DFT results

We ran r²SCAN on Ti6C3N in C2 and found that its heat of formation is -1.1 eV per atom.
We ran DFT-LDA on SrAuAs in P-6m2 (+2.4% biaxial strain in the (0001) plane) and found that its V/N is 24 A^3/atom.
In experiments on unstrained BaSi2 (Pnma), the band gap is 1.3 eV. When trigonal BaSi2 in P-3m1 (-3% uniaxial strain along [1-100]) is calculated with DFT-LDA, the theoretical E_gap is 0.0 eV.
When SnV2S5Te in P3m1 ((0001) in-plane biaxial strain of +1%) is calculated with DFT-LDA, the magnetic moment per atom is 0.1 μ_B/atom.
When Ag7Cu in R-3m is calculated with PET-OMat-S (machine-learned potential), the bulk modulus B0 is 90 GPa.
When NaSeO2F in P21/m is calculated with r²SCAN, the average of the 7 shortest interatomic distances from the Na site is 2.484 angstrom.
When Sr2Ca2AsBiO in I4mm ((110) in-plane biaxial strain of +1.5%) is calculated with HSE, the absorption edge at α = 10 μm⁻¹ is 2.576 eV, the power reflection coefficient at 589 nm is 27.30 %, the n at 589 nm is 3.173, the n at 193 nm is 1.343 and the imaginary refractive index (193 nm) is 1.866.
We ran r²SCAN on WMoP2As2 in Cm (+1.5% biaxial strain in the (010) plane) and found that its lattice parameter a is 11.67 angstrom, its lattice constant b is 3.185 angstrom, its cell parameter along the c axis is 5.223 angstrom, its ρ_calc is 8.406 g/cm^3, its mean nearest-neighbour (NN) spacing is 2.372 angstrom and its minimum distance from As to its nearest neighbors is 2.312 angstrom.
In experiments on unstrained FeSi (P213), the smallest direct gap is 0.08 eV (single crystal, 4.2 K, infrared reflectivity and THz spectroscopy). We ran HSEsol on ε-FeSi in P213 ((110) in-plane biaxial strain of -4.5%) and found that its theoretical direct gap Eg,dir is 1.339 eV.
We ran AM05 on WCo3Si5 in I-4m2 and found that its DOS near EF (about ±0.2 eV) is 0.280 states/eV per atom.
We ran MACE-MPA-0+D3(BJ) (machine-learned potential) on AuGaOS in P21/c (remark: without LO-TO splitting) and found that its highest optical phonon frequency at Γ is 696 cm-1.
When TaCoNiTi in F-43m is calculated with PET-OMat-S (machine-learned potential), the heat of formation is -0.2 eV per atom.
When a sheet of VOCl (+2.4% biaxial strain in its plane) is calculated with r²SCAN, the mean nearest-neighbour (NN) spacing is 2.125 angstrom, the distance between the outermost atomic planes is 5.104 angstrom, the minimum distance from Cl to its nearest neighbors is 2.389 angstrom and the maximum first-shell Cl–neighbour separation r_max is 2.389 angstrom.
When Pb2SiGe2 in Cm (-2% uniaxial deformation along [100]) is calculated with PET-MAD-S 1.6 (machine-learned potential), the V/N is 29 A^3/atom.
When ordered Ga0.625Al0.375N in Amm2 is calculated with PET-OMAD-S (machine-learned potential), the V/N is 11 A^3/atom.
We ran HSE on Rb2AuBr7 in I4/mmm and found that its theoretical E_gap is 2.2 eV.